Computed values

Fe1 Li1 Lu2 O6 (R-3), up-up-down spin configuration
functional: PBEsol
highest spin magnetic moment among all atomic sites: 2.289 μB
relative energy ΔE (FM start = 0): -14.97 meV per Fe atom

Nb4 Se10 W1 (R3m), (0001) biaxial strain, ε = +3%
functional: r2SCAN+rVV10
strain perpendicular to the (0001) plane: -1.419 %

chalcopyrite zinc silicon arsenide (I-42d), +2.4% [001] uniaxial strain
functional: B3LYP
calculated direct gap E<sub>g</sub>,dir: 2.237 eV
measured: unstrained ZnSiAs2 (I-42d): smallest direct gap = 2.13 eV (300 K, A transition, electroreflectance)

C5 Nb1 Zr5 (C2/m), +1.5% [001] uniaxial strain
functional: r²SCAN
DOS near E<sub>F</sub> (about ±0.4 eV): 0.315 states/eV per atom
total energy per atom referenced to zero strain: 3.339 meV per atom
σ<sub>uniaxial</sub> (tensile > 0): 5.155 GPa

MnCoBi3 (Cmmm)
functional: r2SCAN+rVV10
DOS near E<sub>F</sub> (about ±0.2 eV): 0.512 states/eV per atom
spin polarization near the Fermi level: -11.51 %
highest spin magnetic moment among all atomic sites: 4.006 μB

Ta2O5 (P-1)
functional: HSE06+D3
remark: doubtful: a label or description may not fit the structure that was computed
cell volume per atom: 13.7 Å3/atom
measured: Ta2O5 (Pmmm): volume = 12.73 Å³/atom (diffraction)

Cu4 Ni1 (P4<sub>2</sub>/m)
functional: EAM (force field)
elastic stiffness c44: 87.44 GPa
Poisson's ratio (Hill): 0.311
longitudinal sound speed in the polycrystalline material: 4.875 km/s
transverse acoustic velocity v<sub>T</sub> in polycrystalline form: 2.553 km/s
θ<sub>D</sub> from the mean sound velocity: 375.0 K

Ge1 N4 O2 Sn1 Ti8 (Imm2), (001) biaxial strain, ε = -1.2%
functional: HSE06
DOS near E<sub>F</sub> (about ±0.4 eV): 0.389 states/eV per atom

Sr2Li2CoO2Se2 (I4/mmm)
functional: r²SCAN
DOS near E<sub>F</sub> (about ±0.2 eV): 0.235 states/eV per atom
spin polarization near the Fermi level: -76.37 %
highest spin magnetic moment among all atomic sites: 2.191 μB

VPbO2 (R-3m), spins tetrahedral
functional: LDA
DOS near E<sub>F</sub> (about ±0.4 eV): 0.891 states/eV per atom
highest spin magnetic moment among all atomic sites: 1.226 μB

HfIr6Sn (P4/mmm)
functional: r²SCAN
cell volume per atom: 15.4 Å3/atom

beta-cesium lead bromide, -3% strain along the [001] axis, no transverse cell relaxation
functional: TASK
directional harmonic mean hole mass ⟨1/m<sub>h</sub>*⟩⁻¹: 0.246 m_0
measured: unstrained CsPbBr3 (Pnma): hole mass = 0.26 m_e (angle-resolved photoelectron spectroscopy)

Cl3 O1 Sb1 (C2/m)
functional: HSE06+D3(BJ)
calculated direct gap E<sub>g</sub>,dir: 2.973 eV

Pb7 Se8 Sn1 (Fm-3m), (001)-plane biaxial strain: +1%, cell clamped out of plane
functional: PET-MAD-S 1.6 (machine-learned potential)
total energy per atom referenced to zero strain: 2.327 meV per atom
average in-plane stress (σ<sub>xx</sub> + σ<sub>yy</sub>)/2 (tensile > 0): 1.213 GPa

Ag4 Te4 Ti1 (I-42m)
functional: PBEsol+DMFT
maximum PM-phase persistent d-shell moment: 0.031 μB
largest equal-time local magnetic moment of any d shell: 1.605 μB

La2Rh2PdSn3 (Amm2)
functional: PBEsol
cell volume per atom: 22.9 Å3/atom